Calculated properties

LAK predicts that ScAl2N3 (P3m1) has an E$_{form}$ of -1.55 eV/atom. SevenNet-l3i5 (machine-learned potential) gives In2GaAlO6 (P-6m2) (remark: without LO-TO splitting) a highest phonon wavenumber at q = 0 (without LO–TO splitting) of 678 cm-1. PBE+D3 predicts that Cd$_{2}$SeTe (P$\bar{4}$m2, no. 115) (remark: doubtful: it includes the strain energy of another functional's geometry) has a total-energy difference E − E_Pmc21 of 0.69 meV/atom. DFT (PBE) predicts that V2CB (P4/mmm) has an E$_{form}$ of -0.46 eV/atom. DFT (PBE) gives indium gallium aluminum phosphide (InGaAlP$_{3}$) (Imm2, no. 44) a m$_{e}$* of 0.13 m_0. WC gives Ni$_{5}$Zn$_{4}$Sn intermetallic (P4/mmm, no. 123) a computed VBM–CBM gap of 0.00 eV. DFT (PBE) gives cubic perovskite BaNbO$_{3}$ (Pm$\bar{3}$m, no. 221) (-1% isotropic strain within the (001) plane) an average volume per atom of 13.9 Å³/atom. Experiment gives unstrained BaNbO3 (Pm-3m) a volume of 13.18 Å³/atom (diffraction). vdW-DF gives niobium selenide (Nb$_{5}$Se$_{4}$) (I4/m, no. 87) a density of states within about 0.2 eV of the Fermi energy of 0.553 states/eV per atom. DFT (PBEsol) predicts that IrCu3Al8 (C2) has an average volume per atom of 14.8 Å³/atom. r2SCAN+D3(BJ) gives silicon diselenide (Pa$\bar{3}$, no. 205) (remark: doubtful: it includes the strain energy of another functional's geometry) an E$_{form}$ of -0.01 eV/atom. In experiments on SiSe2 (phase not stated), the formation enthalpy is -177.6 kJ/mol (single crystal, 298.15 K, fluorine combustion calorimetry). DFT (r2SCAN) gives a 2D sheet of HfSSe (uniaxial strain ε$_{xx}$ = +1.6%, x ∥ shortest lattice vector) (remark: doubtful) a m$_{e}$* of 0.39 m_0. DFT (PBE) predicts that MoRuN2 (Cmc21) (+2% biaxial strain in the (001) plane) has a unit-cell parameter a of 5.803 Å, a lattice constant b of 9.950 Å, a c-axis length of 5.679 Å, a crystal density of 9.117 g/cm3, an average nearest-neighbor distance of 2.060 Å and a shortest bond length from Mo to its first coordination sphere of 2.059 Å.